Simulation summary

Mg₂Ni₃N (space group R3̄m); DFT-PBEsol; cell volume per atom: 11.4 Å³ per atom
ZnSe; DFT-PBE; cell volume per atom: 23.5 Å³ per atom; vs lab value: volume 22.55 Å³/atom (diffraction)
Al, +1% [110] uniaxial strain; DFT (r2SCAN); cell volume per atom: 16.0 Å³ per atom; vs lab value: unstrained Al (Fm-3m): volume 16.60 Å³/atom (diffraction)
TaWN (space group P3m1); PET-OMat-S (machine-learned potential); cell volume per atom: 13.0 Å³ per atom
CdTl2Te4 (space group I-4); PET-OMAD-S (machine-learned potential); cell volume per atom: 35.0 Å³ per atom
ScInN2 (space group R-3m); DFT (LDA); cell volume per atom: 11.5 Å³ per atom
ZrVN₂ (space group R3̄m); DFT-PBEsol; cell volume per atom: 10.1 Å³ per atom
alpha-Sn, -1.5% biaxial strain parallel to (001); DFT-PBE; cell volume per atom: 36.3 Å³ per atom; vs lab value: unstrained Sn (Fd-3m): volume 34.19 Å³/atom (diffraction)
zinc-blende ZnS, 7.5 GPa; DFT-PBE; cell volume per atom: 18.5 Å³ per atom; vs lab value: ZnS (F-43m) at ambient pressure: volume 19.09 Å³/atom (diffraction)
PtIn₂ (space group Fm3̄m); DFT (r2SCAN); cell volume per atom: 21.9 Å³ per atom; vs lab value: volume 21.48 Å³/atom (diffraction)
fcc Ca (space group Fm-3m), +1% biaxial strain in the (111) plane; DFT-PBE; cell volume per atom: 40.7 Å³ per atom; vs lab value: unstrained Ca (Fm-3m): volume 43.34 Å³/atom (diffraction)
SnPb3O8 (space group Immm); PBE+D3; cell volume per atom: 14.3 Å³ per atom
ordered Mg₀.₂₅Zn₀.₇₅S (space group I4̄2m); DFT-PBEsol; cell volume per atom: 20.0 Å³ per atom
Mo₃Cu (space group Pm3̄m); PET-OMAD-S (machine-learned potential); cell volume per atom: 14.3 Å³ per atom
A15 Nb₃Au; SevenNet-l3i5 (machine-learned potential); cell volume per atom: 18.2 Å³ per atom; vs lab value: volume 17.66 Å³/atom (diffraction)
TaNb3P4 (space group C2); PET-OMAD-S (machine-learned potential); cell volume per atom: 15.5 Å³ per atom
fluorite-type SiO2 (space group Fm-3m); DFT-PBEsol; cell volume per atom: 7.9 Å³ per atom; vs lab value: SiO2 (P3121): volume 12.58 Å³/atom (diffraction)
zinc-blende ZnO, +2% [001] uniaxial strain; PET-MAD-S 1.6+D3(BJ) (machine-learned potential); cell volume per atom: 11.7 Å³ per atom; vs lab value: unstrained ZnO (P63mc): volume 11.90 Å³/atom (293 K, diffraction)
CsCl-type YCu; PET-OMAD-S (machine-learned potential); cell volume per atom: 20.1 Å³ per atom
chalcopyrite NaPN₂ (space group I4̄2d); DFT-PBEsol; cell volume per atom: 10.9 Å³ per atom; vs lab value: volume 10.78 Å³/atom (diffraction)
CrB-type ScSi (space group Cmcm); DFT-PBE; cell volume per atom: 18.2 Å³ per atom
ordered Si₀.₅Ge₀.₅ (space group P6̄m2), +1.2% biaxial strain parallel to (0001); DFT-PBEsol; cell volume per atom: 21.7 Å³ per atom
C15 YIr2 (space group Fd-3m); DFT-PBE; cell volume per atom: 18.1 Å³ per atom; vs lab value: volume 17.75 Å³/atom (diffraction)
GaN, 3 GPa; DFT-PBEsol; cell volume per atom: 11.2 Å³ per atom; vs lab value: GaN (P63mc) at ambient pressure: volume 11.52 Å³/atom (diffraction)